Simulation summary

Calculations on CuAl<sub>2</sub>Se<sub>3</sub>S in P1, No. 1 with HSE06 yield a maximum magnitude of the atomic-sphere moment μ(Cu) of 0.40 μB and a maximum magnitude of the atomic-sphere moment μ(Se) of 0.14 μB.
With HSE06, we obtain for Rb3Cd2MnBr9 in P-3m1 a maximum magnitude of the atomic-sphere moment μ(Mn) of 4.53 μB.
Calculations on Ba2CuMgNi2F14 in P-1 with HSE06 yield a maximum magnitude of the atomic-sphere moment μ(Ni) of 1.72 μB, a maximum magnitude of the atomic-sphere moment μ(Cu) of 1.28 μB and a maximum magnitude of the atomic-sphere moment μ(F) of 0.12 μB.
As measured, Ba3NiNb2O9 (P-3m1) has an ordered moment of 1.81 μB (for Ni, 2 K, neutron powder diffraction). Calculations on triple perovskite barium nickel niobate with HSE06 yield a maximum magnitude of the atomic-sphere moment μ(Ni) of 1.75 μB.